First-principles data

* Cd3Te2Se in #9: G0W0@r2SCAN theoretical G₀W₀ quasiparticle band gap 1.66 eV
* In5Sn intermetallic in #65, (131) slab: r2SCAN (remark: perhaps lowered by a distortion) surface energy 0.28 J/m²
* diopside (CaMgSi2O6) in #15: r2SCAN+U net spin moment 0.00 Bohr magnetons per atom
* Sr3Ni2Ga3 in C2/m, (100) surface, no spin: r2SCAN surface energy 0.61 J/m²
* Ti6ON2 in P-31m: r2SCAN+rVV10 shear modulus μ 103 GPa, E 264 GPa
* Rb16Hg7CrF32 (rubidium mercury chromium fluoride) in #123: r2SCAN0 cell volume per atom 20.0 Å^3/atom
* Y2Sc2Ge2O in #139, spin-restricted: r2SCAN heat of formation -1.63 eV atom⁻¹
* AgBO2 in Cc, As on O's site: the study of a defect (r2SCAN, against HSE06's band edges, with one trapped carrier's self-interaction removed) defect formation energy (DFE) with EF at the center of the band gap, under defect-favoring growth conditions 7.66 eV, defect formation energy at mid-gap on the lowest-energy site under the most favorable growth conditions 7.66 eV
* YCoSi2 in Cmcm: r2SCAN shear modulus μ 66 GPa, E 169 GPa
* PaMnSi2 (protactinium manganese silicide) in #62, (210) slab: r2SCAN+rVV10 surface energy 1.77 J/m²
* ZrTi2N (zirconium titanium nitride) in #12: r2SCAN volumetric mass density 5.51 g/cm^3, energy above the lowest-energy combination of other phases 74 meV/atom, energy of cohesion 5.99 eV atom⁻¹, N(EF) 0.66 per eV per atom
* TmFe3Si2 in Pmmn: r2SCAN volumetric mass density 7.59 g/cm^3, energy above the lowest-energy combination of other phases 55 meV/atom, N(EF) 0.48 per eV per atom
* NaNbO2 (sodium niobium oxide) in #194, spin-restricted: r2SCAN+rVV10 cell volume per atom 10.8 Å^3/atom [experimental value: NaNbO2 (P63/mmc): volume = 11.01 Å³/atom (diffraction)]
* W2B (tungsten boride) in #140, (312) slab: r2SCAN WF 4.57 eV
* Zr2NiAl3 intermetallic in #166: r2SCAN+rVV10 shear modulus μ 97 GPa, E 234 GPa
* MnV2TeO7 in P-1: r2SCAN net spin moment 0.64 Bohr magnetons per atom